Computed values

Formula; Space group; Case; expt.; Theory; Remark; Result
CsGdCdSe3; Cmcm; -; -; r²SCAN+rVV10; -; formation energy -1.6 eV per atom
C15 NbCo2; Fd-3m; -; formation enthalpy = -13.7 kcal/mol (298 K); revTPSS; -; formation energy -0.2 eV per atom
neodymium orthoferrite (NdFeO3); -; structure optimized with r2SCAN+U; optical gap = 2.06 eV (orthorhombic); HSE06; 4f levels left out; calculated band gap 3.6 eV
zinc-blende ZnS; F-43m; -; longitudinal speed of sound = 5.38 km/s (sphalerite), transverse speed of sound = 2.78 km/s (from the shear modulus and density), Debye temperature = 315 K (cubic, 300 K); PBE+D3; -; "longitudinal speed of sound 5.39 km/s; transverse speed of sound 2.83 km/s; Debye temperature 346 K"
hexagonal Fe2(SeO3)3 (iron(III) selenite); P63/m; -; volume = 14.04 Å³/atom (293 K, diffraction); PBEsol; -; volume 14 Å³ per atom
perovskite potassium zinc trifluoride; -; -; bulk modulus = 79.97 GPa (perovskite, 295 K, adiabatic, ultrasonic pulse); optB88-vdW; -; bulk modulus 78 GPa
monoclinic CuP2 (copper diphosphide); P21/c; -; formation enthalpy = -29 kcal/mol (298 K); r²SCAN+rVV10; -; formation energy -0.2 eV per atom
rocksalt magnesium monosulfide; -; -; static permittivity = 11 (rock salt); r²SCAN+D3; -; static dielectric constant 14
bunsenite (nickelous oxide); -; -; optical gap = 3.8 eV (at an unstated temperature, by optical reflectance); HSEsol; -; calculated band gap 4.4 eV
K2Mg(CO3)2; R-3m; -; bulk modulus = 57 GPa (single crystal, synchrotron single-crystal XRD in a diamond-anvil cell); MS2, Reuss's bound, as under hydrostatic pressure; -; bulk modulus 51 GPa
SiI4; Pa-3; -; -; PBE0; -; calculated band gap 4.8 eV
KNbO3; Pm-3m; -; C44 = 90 GPa (cubic, high-temperature cubic phase); revPBE; -; "elastic constant C33 357 GPa; elastic constant C44 92.1 GPa; elastic constant C66 92.1 GPa"
orthorhombic EuGa2Se4; Fddd; -; -; revPBE; -; formation energy -1.0 eV per atom
monoclinic CsSbS2; P21/c; r2SCAN+rVV10 optimized structure; -; LC-ωPBE; -; calculated band gap 7.2 eV
W18O49; P2/m; -; formation enthalpy = -13800 kJ/mol (monoclinic); optB86b-vdW; -; formation energy -2.3 eV per atom
CsCeCdSe3; Cmcm; -; -; r2SCAN; -; spin moment of Ce 0.99 μB
delafossite CuFeO2; R-3m; -; volume = 11.41 Å³/atom (diffraction); revPBE; -; volume 12 Å³ per atom
erbium ferrite orthoferrite; -; -; formation enthalpy = -1400 kJ/mol (298.15 K, solid-state electrochemical cells and DSC); PBEsol; -; formation energy -2.5 eV per atom
monoclinic Cu2GeS3; Cc; -; Debye temperature = 252 K; PBE0; -; Debye temperature 356 K
tetragonal Nd10OSe14; I41/acd; r2SCAN+rVV10 optimized structure; -; G0W0 from r²SCAN; 4f levels left out; calculated band gap 2.6 eV
cubic Bi12GeO20; I23; -; volume = 15.82 Å³/atom (diffraction); HSE06+D3; -; volume 15 Å³ per atom
A15 Mo3Si; Pm-3n; -; Young's modulus = 294.2 GPa (293 K), C11 = 505 GPa (single crystal, nanoindentation); r²SCAN0; -; "isotropic shear modulus 159 GPa; isotropic Young's modulus 402 GPa; isotropic Poisson's ratio 0.267; elastic constant C11 551 GPa; elastic constant C12 155 GPa; elastic constant C13 155 GPa"
monoclinic Na2Ti3O7 (disodium trititanate); P21/m; r²SCAN-relaxed geometry; optical gap = 3.7 eV (pristine, undoped, UV-vis diffuse reflectance); CAM-B3LYP; -; calculated band gap 8.0 eV
rocksalt hafnium(III) nitride; Fm-3m; -; volume = 11.53 Å³/atom (diffraction); optB88-vdW; -; volume 12 Å³ per atom